Computed values

Formula	Symmetry	System	Functional	Remark	Result	observed
GaSe	-	sheet	WC	-	ionization potential 5.9 eV	-
Rb4Pd3Ni3S8	C2	+1% biaxial strain in the (001) plane	GGA-PBE	-	calculated smallest direct gap 0.968 eV	-
MoSe2	-	sheet, on the lattice of MoS2	HSE06@PBE	-	calculated smallest direct gap 2.482 eV	-
CdCrSSe	R3m	-	SevenNet-0 (machine-learned potential)	doubtful: it relaxed to a cell whose proportions differ from the given one's by over 8%	highest zone-centre vibration of the computed cell 271.0 cm⁻¹	-
MoSeTe	Amm2	-	DFT-LDA	doubtful: it includes the strain energy of another functional's geometry	energy relative to the Pm order 7.140 meV/atom	-
Co2RhNiP2	P-62m	uniaxially strained by +2% along [0001], zero transverse strain	GGA-PBE	-	largest spin moment on one atom 0.563 μB; energy relative to the unstrained cell 2.813 meV/atom; uniaxial stress, positive in tension 3.842 GPa	-
AlN	Fm-3m	(001) plane strained biaxially by -2%	GGA-PBEsol	-	lowest optical phonon at the zone centre (negative if imaginary) 411.9 cm⁻¹	-
Mg3Cd4SeTe6	Cm	-	PBEsol+D3	-	hole mass (harmonic mean over directions) 0.296 m_e	-
SiZrO4	P-4m2	under an applied pressure of 3 GPa	GW (G₀W₀@PBEsol)	-	calculated smallest direct gap 3.880 eV	-
SnGeO4	Pmn2_1	uniaxial strain ε = -1% along [100]	rigid-ion Morse (force field)	-	volume 11 Å³ per atom	-
Mn2Fe3Pt4Ni3	Amm2	uniaxial strain ε = +3% along [001]	rSCAN	-	density of states within about 0.4 eV of the Fermi level 0.665 states/eV per atom; spin polarisation near the Fermi level -54.95 %; largest spin moment on one atom 3.766 μB	-
HfZr2Cr	Pmmm	(010) plane strained biaxially by -1%	GGA-PBEsol	-	calculated band gap 0.0 eV	-
C	-	sheet, +3% uniaxial strain along the shortest lattice vector	PET-MAD-S 1.6 (machine-learned potential)	without LO-TO splitting	top optical phonon 1340 cm⁻¹	-
cubic GaAs	-	-	PBE+D3	-	shear modulus (Hill average) 40.59 GPa; Young's modulus (Hill average) 101.2 GPa; elastic constant C11 103.8 GPa; elastic constant C12 47.95 GPa; elastic constant C44 52.19 GPa	shear modulus 46.6 GPa, Young's modulus 116 GPa, C11 118.1 GPa (zincblende, single crystal, pure), C12 53.84 GPa (single crystal, 298 K), C44 60.4 GPa
CsKPb2Cl6	P4/mmm	-	GGA-PBE	doubtful: it includes the strain energy of another functional's geometry	energy of formation -1.5 eV per atom	-
RuNiAl2	P4/mmm	uniaxial strain ε = -1% along [100]	GGA-PBEsol	-	volume 12 Å³ per atom	-
GeSi2N4	Pm	uniaxial strain ε = +1.6% along [001]	GFN1-xTB (tight binding)	-	calculated band gap 3.5 eV	-
TbCo6Ge6	P6/mmm	-	GGA-PBE	4f levels left out	calculated gap between filled and empty bands at the mesh's k-points, which can be wider than the band gap (0 if under 0.1 eV) 0.00 eV	-
Bi4AsO4I	C2/m	-	DFT-LDA	-	volume 19 Å³ per atom	-
quartz (SiO2)	P3_221	-	revPBE	-	lowest optical phonon at the zone centre (negative if imaginary) 109.2 cm⁻¹	-
NbZrV2Si4	Pmm2	under an applied pressure of 12 GPa	r²SCAN	-	longest distance from Si to its first shell of neighbours 2.904 Å; change in volume -6.658 %	-
SnGeSe2	-	sheet	DFT-LDA	-	electron affinity 4.2 eV	-
CSiO4	P21	-	GGA-PBEsol	-	bulk modulus 59 GPa	-
Cd8S4Te3Se	P3m1	-	PET-OMat-S (machine-learned potential)	-	volume 30 Å³ per atom	-
KLaZr2O6	I-42m	-3.6% biaxial strain in the (001) plane, other dimensions held	LAK	-	mean electron mass 1.08 electron masses	-
CdZn4O5	Cm	-0.8% biaxial strain in the (001) plane	GGA-PBEsol	-	longest distance from Zn to its first shell of neighbours 1.984 Å; strain normal to the (001) plane 1.121 %	-
GaAl4Sb5	Imm2	-	MACE-MPA-0+D3(BJ) (machine-learned potential)	-	volume 29 Å³ per atom	-
Ag2Cu3Al5	C2/m	+2.25% shear strain between [001] and [010]	GGA-PBEsol	-	density of states within about 0.2 eV of the Fermi level 0.216 states/eV per atom; energy relative to the unstrained cell 1.528 meV/atom; shear stress 1.441 GPa	-
LuGa2AlS6	R3	(0001) plane strained biaxially by +1.5%	GGA-PBEsol	-	volume 19 Å³ per atom	-
AlYO3	P3m1	+2% biaxial (0001) strain at constant perpendicular cell length	GGA-PBEsol	-	static permittivity 14	unstrained AlYO3 (Pnma): static permittivity 16 (298 K)
L12 Pt3Mn	-	ferromagnetic	DFT-LDA	-	net moment 1.0 μB per atom	Pt3Mn (Cu3Au type, Pm-3m): saturation moment per atom 1.03 μB (77 K)
FeNiO3	R-3	+2% biaxial (10-10) strain at constant perpendicular cell length	GGA-PBE	-	density of states within about 0.2 eV of the Fermi level 0.666 states/eV per atom; largest spin moment on one atom 1.387 μB; energy relative to the unstrained cell 9.275 meV/atom; mean in-plane stress, positive in tension 8.109 GPa	-